Calculations on InZr2As (space group R3m) with mBEEF yield a density of states N(E) averaged over approximately E_F ± 0.2 eV of 0.499 states/eV per atom and a ⟨v_F⟩ of 3.900 10⁵ m/s. Calculations on Sn2Cd2HgTe5 (space group Imm2) (at the lattice parameters of HgPb2Sn2Te5) with hybrid DFT (HSE06) yield a density of states N(E) averaged over approximately E_F ± 0.2 eV of 0.225 states/eV per atom. Calculations on Ni3C (space group R-3c) (+2% uniaxial strain along [11-20], other dimensions held) with HSEsol yield a density of states N(E) averaged over approximately E_F ± 0.2 eV of 0.357 states/eV per atom, an E(ε) − E(0) of 3.407 meV atom⁻¹ and a tension-positive uniaxial stress of 5.872 GPa. Calculations on In3AuNi4 (space group P4/mmm) with r²SCAN+rVV10 yield a density of states N(E) averaged over approximately E_F ± 0.2 eV of 0.503 states/eV per atom. Calculations on Al2Pt2LaZn (space group P-3m1) (at the lattice parameters of MgLaPt2Al2) with DFT (LDA) yield a density of states N(E) averaged over approximately E_F ± 0.2 eV of 0.529 states/eV per atom. Calculations on ZnCu3 (space group P-6m2) with DFT (r2SCAN) yield a density of states N(E) averaged over approximately E_F ± 0.2 eV of 0.292 states/eV per atom, a ⟨v_F⟩ of 10.09 10⁵ m/s, a Drude plasma energy ħω_p averaged over directions of 8.453 eV, a free-carrier plasma energy in the ab plane of 8.244 eV, a Drude plasma energy ħω_p along the c axis of 8.856 eV and a ρ_0λ averaged over transport directions of 7.437 10⁻¹⁶ Ω m². Calculations on TiMo2SiC4 (space group P3m1) with DFT (PBEsol) yield a density of states N(E) averaged over approximately E_F ± 0.2 eV of 0.246 states/eV per atom, a Voigt–Reuss–Hill shear modulus of 54.37 GPa, a polycrystalline Young's modulus (Hill) of 150.1 GPa, an elastic modulus C11 of 298.7 GPa, an elastic modulus C12 of 192.2 GPa and an elastic modulus C13 of 176.6 GPa. Calculations on D022-GaMn3 (space group I4/mmm) (under uniaxial strain of -1% in the [001] direction) with WC yield a density of states N(E) averaged over approximately E_F ± 0.2 eV of 0.777 states/eV per atom, a ⟨v_F⟩ of 2.881 10⁵ m/s, a degree of spin polarisation around E_F of -54.92 % and a maximum spin magnetic moment on a single atom of 2.974 μ_B. Experiment gives unstrained GaMn3 (I4/mmm) an ordered moment of 3 μB (powder, for Mn, neutron diffraction). With hybrid DFT (HSE06), we obtain for CrTa3 (space group Immm) a density of states N(E) averaged over approximately E_F ± 0.2 eV of 0.677 states/eV per atom and a ⟨v_F⟩ of 5.031 10⁵ m/s. Calculations on LaCoGe3 (space group I4mm) with WC yield a density of states N(E) averaged over approximately E_F ± 0.2 eV of 0.386 states/eV per atom. Calculations on SnMn (space group P6/mmm) with HISS yield a density of states N(E) averaged over approximately E_F ± 0.2 eV of 0.325 states/eV per atom, a degree of spin polarisation around E_F of 4.87 % and a maximum spin magnetic moment on a single atom of 4.400 μ_B. With OFR2, we obtain for full-Heusler FeCo2Si (under uniaxial strain of -1.2% in the [001] direction) a density of states N(E) averaged over approximately E_F ± 0.2 eV of 0.756 states/eV per atom, a ⟨v_F⟩ of 2.947 10⁵ m/s, a degree of spin polarisation around E_F of -56.65 %, a maximum spin magnetic moment on a single atom of 2.870 μ_B, an E(ε) − E(0) of 0.935 meV atom⁻¹ and a tension-positive uniaxial stress of -2.075 GPa. When unstrained FeCo2Si (L2_1 full Heusler, Fm-3m) is measured, the ordered moment is 2.6 μB (for Fe, 300 K, XMCD at L2). Calculations on silver gallium telluride (space group R3m) (at the lattice parameters of AgInTe2) with vdW-DF-cx yield a density of states N(E) averaged over approximately E_F ± 0.2 eV of 0.287 states/eV per atom and a ⟨v_F⟩ of 3.277 10⁵ m/s. Calculations on Ni5Sc (space group F-43m) with DFT (LDA) yield a density of states N(E) averaged over approximately E_F ± 0.2 eV of 1.348 states/eV per atom. Calculations on Al2Sc6NO (space group Fm-3m) with SCAN yield a density of states N(E) averaged over approximately E_F ± 0.2 eV of 0.539 states/eV per atom. With HISS+SOC, we obtain for AlRhWNb (space group P4mm) a density of states N(E) averaged over approximately E_F ± 0.2 eV of 0.535 states/eV per atom and a ⟨v_F⟩ of 3.721 10⁵ m/s. With optB88-vdW, we obtain for In2B2PSb3 (space group P3m1) a density of states N(E) averaged over approximately E_F ± 0.2 eV of 0.195 states/eV per atom. Calculations on CsCl-type RhMg (space group Pm-3m) with SCAN (remark: doubtful: the average over energy may be far from the value at the Fermi level itself, and can even change the other way) yield a density of states N(E) averaged over approximately E_F ± 0.2 eV of 0.516 states/eV per atom. With DFT (PBEsol), we obtain for alpha-VIr (space group Cmmm) (-1.5% uniaxial strain along [100]) (remark: doubtful: the average over energy may be far from the value at the Fermi level itself, and can even change the other way) a density of states N(E) averaged over approximately E_F ± 0.2 eV of 0.665 states/eV per atom. With AM05, we obtain for SnSi4Ge2C (space group Pm) a density of states N(E) averaged over approximately E_F ± 0.2 eV of 0.126 states/eV per atom. Calculations on Ti4GaIn (space group P-6m2) with DFT (r2SCAN) yield a density of states N(E) averaged over approximately E_F ± 0.2 eV of 1.104 states/eV per atom. With hybrid DFT (HSE06), we obtain for L12 Pt3Fe (space group Pm-3m) (+3% strain along the [110] axis, no transverse cell relaxation) (remark: not the ground state) a density of states N(E) averaged over approximately E_F ± 0.2 eV of 0.340 states/eV per atom, a degree of spin polarisation around E_F of -24.08 %, a maximum spin magnetic moment on a single atom of 3.877 μ_B, an E(ε) − E(0) of 15.33 meV atom⁻¹ and a tension-positive uniaxial stress of 10.53 GPa. In experiments on unstrained Pt3Fe (Pm-3m), the ordered moment is 3.3 μB (for Fe, neutron diffraction). With MS-PBEl, we obtain for Nb2TaMo4 (space group R3m) a density of states N(E) averaged over approximately E_F ± 0.2 eV of 0.508 states/eV per atom. Calculations on AlNb (space group P21/m) with DFT (PBEsol) yield a density of states N(E) averaged over approximately E_F ± 0.2 eV of 0.576 states/eV per atom, a ⟨v_F⟩ of 3.888 10⁵ m/s, a Drude plasma energy ħω_p averaged over directions of 4.308 eV and a ρ_0λ averaged over transport directions of 12.74 10⁻¹⁶ Ω m². Calculations on theta-TaN (space group P-6m2) (-0.75% biaxial strain in the (10-10) plane) with DFT (PBEsol) yield a density of states N(E) averaged over approximately E_F ± 0.2 eV of 0.034 states/eV per atom, an E(ε) − E(0) of 3.085 meV atom⁻¹ and an average in-plane stress (σ_xx + σ_yy)/2 (tensile > 0) of -6.318 GPa. With optB88-vdW, we obtain for NbTa2AsP2 (space group Amm2) a density of states N(E) averaged over approximately E_F ± 0.2 eV of 0.180 states/eV per atom. Calculations on CuAuPtHf (space group I-4m2) with hybrid DFT (HSE06) yield a density of states N(E) averaged over approximately E_F ± 0.2 eV of 0.288 states/eV per atom and a ⟨v_F⟩ of 3.473 10⁵ m/s. With hybrid DFT (HSE06), we obtain for AlSnMn (space group P42/mmc) (at the lattice parameters of MnGaAl) a density of states N(E) averaged over approximately E_F ± 0.2 eV of 0.316 states/eV per atom, a degree of spin polarisation around E_F of -1.82 % and a maximum spin magnetic moment on a single atom of 3.193 μ_B. Calculations on SnCu6Sb (space group Fm-3m) (at the lattice parameters of Rh6SnSb) with DFT (LDA) yield a density of states N(E) averaged over approximately E_F ± 0.2 eV of 0.302 states/eV per atom. Calculations on PtMn2Ge (space group P4/mmm) (-3.6% strain along the [100] axis, no transverse cell relaxation) with DFT (PBEsol) yield a density of states N(E) averaged over approximately E_F ± 0.2 eV of 0.711 states/eV per atom, a ⟨v_F⟩ of 2.829 10⁵ m/s, a degree of spin polarisation around E_F of -18.84 %, a maximum spin magnetic moment on a single atom of 2.464 μ_B, an E(ε) − E(0) of 14.44 meV atom⁻¹ and a tension-positive uniaxial stress of -10.19 GPa. With EV93, we obtain for FeCeGe3 (space group I4mm) (under uniaxial strain of +2% in the [001] direction) (remark: doubtful: the average over energy may be far from the value at the Fermi level itself, and can even change the other way) a density of states N(E) averaged over approximately E_F ± 0.2 eV of 1.071 states/eV per atom. Calculations on FeV2 (space group C2/c) (at the lattice parameters of Mn2Fe) with vdW-DF-cx yield a density of states N(E) averaged over approximately E_F ± 0.2 eV of 1.305 states/eV per atom.